First-principles data

We ran SevenNet-0 (machine-learned potential) on ScZnAlO4 (space group R3m) and found that its V/N is 11.1 A^3/atom.
When diamond cubic Si (space group #227) is calculated with MACE-MPA-0 (machine-learned potential), the V/N is 20.4 A^3/atom. When it is measured, the volume is 20.02 Å³/atom (diffraction).
We ran MACE-MPA-0 (machine-learned potential) on Ge2Sb2Te5 (space group #8) and found that its V/N is 32.5 A^3/atom.
When Zn4SSeTe2 (space group #6) is calculated with PET-OMat-S (machine-learned potential), the V/N is 25.6 A^3/atom.
When Al4In2P2As3Sb (space group #8) is calculated with PET-MAD-S 1.6 (machine-learned potential), the V/N is 24.8 A^3/atom.
When Sc2Ge2S5 (space group #164) is calculated with rev-vdW-DF2, the V/N is 20.7 A^3/atom.
When GaAl3Sb3As (space group #38) is calculated with DFT (PBEsol), the V/N is 27.6 A^3/atom.
We ran DFT (PBE) on intermetallic HfTi3 (space group #123) and found that its V/N is 18.7 A^3/atom.
When MgCl2 (magnesium chloride) (space group #33) is calculated with SevenNet-l3i5 (machine-learned potential), the V/N is 33.4 A^3/atom. Experimentally, MgCl2 (P-3m1) has a volume of 22.68 Å³/atom (diffraction).
We ran DFT (PBE) on Fe3Ni4 (space group C2/m) and found that its V/N is 11.3 A^3/atom.
When K2WBr6 (potassium tungsten bromide) (space group #225) is calculated with SevenNet-l3i5 (machine-learned potential), the V/N is 33.5 A^3/atom.
When WMoC (tungsten molybdenum carbide) (space group #18) is calculated with DFT (PBEsol), the V/N is 12.2 A^3/atom.